hexagonal N3NbTa2 [No. 174], ε_biax = -2% in the (10-10) plane / DFT (PBEsol) (remark: doubtful: the average over energy may be far from the value at the Fermi level itself, and can even change the other way) / density of states within about 0.2 eV of the Fermi energy: 0.105 states/eV per atom
hexagonal scandium monotelluride [No. 194], under uniaxial strain of +2% in the [0001] direction / r2SCAN meta-GGA (remark: doubtful: the average over energy may be far from the value at the Fermi level itself, and can even change the other way) / density of states within about 0.2 eV of the Fermi energy: 0.635 states/eV per atom
cubic MnPtSb [No. 216] / DFT (PBEsol) / elastic stiffness coefficient c12: 116.6 GPa / elastic stiffness coefficient c44: 41.92 GPa / maximum spin magnetic moment on a single atom: 3.779 Bohr magnetons / ν_VRH: 0.388 / longitudinal acoustic velocity (polycrystalline average): 4.025 km s⁻¹ / isotropic aggregate V_S: 1.723 km s⁻¹ [observed: ordered moment 4.02 μB (for Mn, XMCD sum rules)]
rhombohedral ordered Cd0.5Hg0.5Se [No. 160] / DFT (PBE) / density ρ: 6.473 g/cc / average distance from each atom to its closest neighbor: 2.692 Å / cell length a: 4.408 Å / lattice parameter c: 21.54 Å / ⟨d_NN⟩ (Se site, 4-fold coordination): 2.697 Å
orthorhombic MnRhSi [No. 62] / DFT (PBEsol) / density ρ: 7.790 g/cc / average distance from each atom to its closest neighbor: 2.407 Å / cell length a: 5.845 Å / b: 3.778 Å / lattice parameter c: 7.178 Å / ⟨d_NN⟩ (Rh site, 4-fold coordination): 2.360 Å
hcp copper, ε_biax = +2% in the (0001) plane / GFN1-xTB (tight binding) / softest optical mode frequency at q = 0 (negative if unstable): 70.95 cm-1
YScAl2O6 [P-3m1], -1.2% biaxial strain in the (10-10) plane / DFT-LDA / computed E_g: 3.92 eV
tetragonal Ba2Ni3O8Zr2 [No. 139] / DFT (PBE) / density of states within about 0.4 eV of the Fermi energy: 0.510 states/eV per atom / near-E_F spin polarization: -5.55 %
S4VZr, free-standing 2D crystal / RPBE / density of states within about 0.2 eV of the Fermi energy: 0.555 states/eV per atom / near-E_F spin polarization: 97.06 % / maximum spin magnetic moment on a single atom: 1.229 Bohr magnetons
tetragonal ordered Sr0.5Ca0.5ZrO3 [No. 123] / LAK / formation energy per atom: -3.53 eV per atom
ZrTaWC3 [P-3m1], P-3m1 order with 33% unlike pairs / DFT (PBEsol) / average volume per atom: 11.2 Å3/atom
monoclinic HfO7TiY2 [No. 8] / r2SCAN meta-GGA (remark: doubtful) / hole effective mass (harmonic mean over directions): 3.592 mₑ
tetragonal Ba3Hf2O9Zr [No. 123] / DFT (PBEsol) / electron effective mass m*: 0.51 mₑ
trigonal CN2Nb6 [No. 149] / DFT-LDA / average volume per atom: 13.3 Å3/atom
hexagonal Ge3Hf5 [No. 193], ε_biax = -1.5% in the (10-10) plane / r2SCAN meta-GGA / average volume per atom: 18.5 Å3/atom
orthorhombic AlIn2N3 [No. 71] / DFT (PBEsol) / average volume per atom: 11.2 Å3/atom
orthorhombic Bi2LuN3 [No. 71] / MACE-MPA-0 (machine-learned potential) / average volume per atom: 16.0 Å3/atom
orthorhombic MnTe3Zn2 [No. 44] / DFT-LDA (remark: not the ground state; doubtful: it includes the strain energy of another functional's geometry) / formation energy per atom: -0.09 eV per atom
double perovskite La2CrFeO6 [R-3], +3% uniaxial strain along [1-100] / r2SCAN meta-GGA / net spin moment: 0.20 Bohr magnetons per atom
MgCu2PbTe4 [I-4] / PET-MAD-S 1.6 (machine-learned potential) / elastic stiffness coefficient c44: 18.44 GPa / ν_VRH: 0.365 / longitudinal acoustic velocity (polycrystalline average): 3.179 km s⁻¹ / isotropic aggregate V_S: 1.464 km s⁻¹ / Debye temperature from elastic constants: 156.3 K
monoclinic ordered Na0.5Li0.5C [No. 15], ε_biax = +0.75% in the (001) plane / DFT (PBE) / ΔE vs. the undeformed cell: 0.225 meV per atom / ⟨σ_∥⟩ (tension positive): 0.430 GPa
trigonal calcium nitride fluoride [No. 164] / DFT (PBEsol) / computed smallest direct gap: 1.561 eV
Mg2Sn2GeO8 [C2/m] / PBE0@PBE / computed smallest direct gap: 4.357 eV
hexagonal AsCoCr [No. 189] / DFT (PBE) (remark: not the ground state) / density of states within about 0.2 eV of the Fermi energy: 1.008 states/eV per atom / near-E_F spin polarization: 26.37 % / maximum spin magnetic moment on a single atom: 2.508 Bohr magnetons
ClFeI, free-standing 2D crystal / HSE06 hybrid DFT (remark: doubtful: this k-mesh is coarse for a metal) / work function: 5.48 eV
orthorhombic ordered W0.25Mo0.75Te2 [No. 25] / HSE06 hybrid DFT / computed smallest direct gap: 1.232 eV
rhombohedral PtRh [No. 166], (0001)-plane biaxial strain: +1.6%, cell clamped out of plane / DFT (PBEsol) (remark: without LO-TO splitting) / top zone-centre optical mode: 219 cm-1
Rb2KAsF6 [Fm-3m], +1.5% shear strain between [001] and [110] / r2SCAN meta-GGA (remark: doubtful) / hole effective mass (harmonic mean over directions): 2.049 mₑ
ottemannite ditin trisulfide [No. 62], [010], [001] shear strain component = +2.25% / rev-vdW-DF2 / hole effective mass (harmonic mean over directions): 0.718 mₑ / ΔE vs. the undeformed cell: 0.702 meV per atom / shear component of the stress tensor: 0.425 GPa
D0a MoNi3 / RPBE / density of states within about 0.2 eV of the Fermi energy: 0.865 states/eV per atom
spinel CdCr2Se4 [Fd-3m] / SevenNet-l3i5 (machine-learned potential) / average volume per atom: 23.0 Å3/atom [observed: volume 22.12 Å³/atom (diffraction)]
cubic aluminium [No. 229] / DFT (PBE) / density of states within about 0.2 eV of the Fermi energy: 0.428 states/eV per atom / average v_F: 16.14 10⁵ m/s